Calculated properties

ZnAl2GeN4 (I-42m) by AMSET without the carriers' screening of phonons (r²SCAN's bands fitted to HSE06's, with spin-orbit coupling) => ratio of POP to total scattering rate for electrons in the pristine crystal at T = 900 K 96 %, n-type power factor anisotropy at 900 K (AMSET, best-axis peak over worst-axis value at the same doping) 1.0, (S²σ)_max along the best-performing axis (n-type, T = 900 K, AMSET) 6.8 μW/(cm K²), AMSET n-type conductivity at 900 K for n = 10¹⁹ cm⁻³ 52 S/cm, electron drift mobility μ computed using AMSET at a carrier density of 10¹⁹ cm⁻³ and 900 K 32 cm2/V·s
tetragonal Ta3Si2 (P4/mbm), (201)-oriented surface by r²SCAN+rVV10 => surface formation energy 2.44 J/m2
rhombohedral AlSiAs (R3m) by DFT-r2SCAN => lattice thermal conductivity along the most conductive direction at 300 K (BTE, r2SCAN) 69.49 W m⁻¹ K⁻¹
orthorhombic tellurium tetrafluoride (P212121) by HSE06+D3 => atomic volume 15.6 A^3/atom; vs expt.: volume = 16.07 Å³/atom (diffraction)
trigonal SrRu2O6 (P-31m) by DFT-r2SCAN => max. atomic moment 1.41 Bohr magnetons, magnetisation μ0M 0.00 T, energy advantage of parallel spin alignment over the best alternative arrangement -207 meV per magnetic atom; vs expt.: ordered moment = 1.425 μB (for Ru, 7.5 K, neutron powder diffraction)
hexagonal aluminum iodate (P63) by DFT-HSE06 => E_form -0.72 eV/atom
tetragonal SrLa8Co4 (I4/m) by DFT-r2SCAN => total magnetic moment per atom 0.00 μ_B/atom
trigonal thallium tungstate (P-3m1) by DD-RSH-CAM with spin-orbit coupling => calculated DD-RSH-CAM minimum direct gap minus fundamental gap 0.23 eV
monoclinic Ba3MgSn3 (C2/m) by DFT-r2SCAN => volumetric mass density 5.11 g/cm³, decomposition energy (negative if stable) 32 meV per atom, cohesive energy (E_coh) 3.25 eV/atom, N(EF) 0.16 per eV per atom
pilsenite (Bi4Te3) by r²SCAN+D4 (remark: only rough, in a semimetal) => middle principal plasma frequency normalised by the highest 1
rhombohedral AlGeP (R3m) by DFT-r2SCAN => E_form -0.43 eV/atom
PbTi2O6 (Pbcn), temperature: 300, grain: 20 by Boltzmann equation in the hybrid HSE06 => orientationally averaged κph at T = 300 K from the BTE with HSE06 force constants 3.92 W m⁻¹ K⁻¹, lattice thermal conductivity along the least conductive direction at 300 K (BTE, HSE06) 3.07 W m⁻¹ K⁻¹, HSE06 Boltzmann-transport lattice thermal conductivity anisotropy (highest/lowest direction) at 300 K 1.49, average phonon linewidth as a percentage of frequency at 300 K from a BTE calculation at the HSE06 level 2.92 %, coherence (tunnelling) conductivity normalised to total κL at 300 K (HSE06 + BTE) 19.63 %, directionally averaged HSE06 κL at 300 K with 20 nm grains 2.12 W m⁻¹ K⁻¹
GdScO3 (P63cm), temperature: 300, grain: 20 by DFT-r2SCAN (remark: without scattering by spins) => lattice thermal conductivity along the most conductive direction at 300 K (BTE, r2SCAN) 11.35 W m⁻¹ K⁻¹, isotopically pure average lattice thermal conductivity at 300 K (r2SCAN, BTE) 11.17 W m⁻¹ K⁻¹, κL along a at 300 K (BTE, r2SCAN) 11.35 W m⁻¹ K⁻¹, lattice contribution to the thermal conductivity along b at 300 K (Boltzmann transport, r2SCAN meta-GGA) 11.35 W m⁻¹ K⁻¹, c-axis lattice thermal conductivity at 300 K from the Boltzmann transport equation with r2SCAN 10.22 W m⁻¹ K⁻¹; vs expt.: GdScO3 (Pnma): thermal conductivity = 3.5 W/(m K) (350 K, 3-omega)
monoclinic Li2VF5 (C2/c) by r²SCAN+U => atomic volume 10.4 A^3/atom
Rb2FeF4 (I4/mmm) by DFT-HSE06 => calculated E_gap 3.52 eV
orthorhombic Rb2NiAuO4 (Amm2) by DFT-r2SCAN => atomic volume 20.7 A^3/atom